DFT results

With PBEsol, we obtain for FeCl2 (R-3m) (-0.75% biaxial strain in the (0001) plane) a net moment of 1.33 μB/atom. Experiment gives unstrained FeCl2 (R-3m) a saturation moment per atom of 1.467 μB (single crystal, in a saturating field, 4.2 K, saturation magnetisation above the metamagnetic transition).
Calculations on orthorhombic Ni7Pd2Fe2Mn (No. 25) with TPSS yield a net moment of 1.25 μB/atom.
With PBE, we obtain for B2 ZnTi (started as CsCl type) a lattice constant a of 3.145 Å, a density of 6.045 g/cm³, a mean distance to the nearest neighbour of 2.724 Å and a shortest distance from Zn to another atom of 2.724 Å. Experiment gives ZnTi (Pm-3m) a = 3.146 Å (B2 (CsCl type)).
With PBEsol, we obtain for a sheet of CdWMoO6 a work function of 4.56 eV.
With r2SCAN, we obtain for orthorhombic Co7Mn (No. 35) (+3% uniaxial strain along [100], other dimensions held) a density of states within about 0.2 eV of the Fermi level of 0.994 states/eV per atom, a spin polarisation near the Fermi level of -72.71 % and a largest spin moment on one atom of 3.447 μB.
With revPBE+SOC, we obtain for tetragonal InLi2PTe (No. 123) a density of states within about 0.2 eV of the Fermi level of 0.260 states/eV per atom.
With rev-vdW-DF2, we obtain for orthorhombic WTeO6 (No. 51) a volume of 12.3 Å³/atom.
Calculations on cubic Ir4TiSc (No. 216) with PBE (remark: doubtful: it includes the strain energy of another functional's geometry) yield an energy of formation of -0.53 eV/atom.
With PET-OMat-S (machine-learned potential), we obtain for LaSe (Fm-3m) (on the lattice of LaS) (remark: without LO-TO splitting) a top optical phonon of 214 cm-1.
With PBEsol, we obtain for orthorhombic Hf2PbBaO6 (No. 38) a lowest optical phonon at the zone centre (negative if imaginary) of -28.56 cm⁻¹, a mean electronic relative permittivity of 5.346 and a long-wavelength refractive index (mean over directions) of 2.312.
Calculations on a sheet of NbOBrI (+1.5% biaxial strain in its plane) with SCAN yield an ionization energy of 5.57 eV.
Calculations on triclinic Hg4SeTe2S (No. 1) with r2SCAN (remark: doubtful: it includes the strain energy of another functional's geometry) yield an energy relative to the Pm order with 46% unlike pairs of 4.390 meV/atom.
With PBEsol, we obtain for a sheet of CdPbBr4 (+1% biaxial strain in its plane) a hole mass (harmonic mean over directions) of 1.149 m_e, an energy relative to the unstrained cell of 0.682 meV/atom and a mean in-plane stress, positive in tension of 0.269 N/m.
Calculations on Mn2CoCuSb2 (P-4m2) (+3% biaxial strain in the (100) plane) with revPBE yield a density of states within about 0.2 eV of the Fermi level of 0.301 states/eV per atom, a spin polarisation near the Fermi level of 85.64 % and a largest spin moment on one atom of 3.737 μB.
With LDA, we obtain for W2Se3Te (Pmn21) (remark: doubtful) a mean electron mass of 0.44 m_e.
With SevenNet-0 (machine-learned potential), we obtain for PbGe3O8 (Immm) a volume of 11.0 Å³/atom.
Calculations on trigonal GaB2PAs2 (No. 156) with PBEsol yield an energy of formation of -0.07 eV/atom.
With r2SCAN, we obtain for orthorhombic CuLaSrO4 (No. 65) a longest distance from La to its first shell of neighbours of 2.747 Å.
Calculations on Ba2LaRuO6 (R-3) with SevenNet-l3i5 (machine-learned potential) yield an energy of formation of -2.37 eV/atom.
Calculations on trigonal TiCdAg2O4 (No. 164) with MACE-MPA-0 (machine-learned potential) (remark: without LO-TO splitting) yield a top optical phonon of 550 cm-1.
Calculations on FeCo2CSn (P4/mmm) (+1.5% biaxial strain in the (001) plane) with PBE (remark: doubtful) yield a density of states within about 0.2 eV of the Fermi level of 0.689 states/eV per atom and a spin polarisation near the Fermi level of -12.22 %.
Calculations on AgHF2 (R-3m) with PBEsol (remark: doubtful; without LO-TO splitting) yield a top optical phonon of 1721 cm-1.
With PBEsol, we obtain for rock-salt tantalum monocarbide (No. 225) (+2.25% biaxial strain in the (110) plane) a volume of 11.3 Å³/atom. When unstrained TaC (Fm-3m) is measured, the volume is 11.04 Å³/atom (diffraction).
With r2SCAN, we obtain for monoclinic Pt2CoFeB4 (No. 6) (remark: doubtful: it includes the strain energy of another functional's geometry) an energy of formation of -0.08 eV/atom.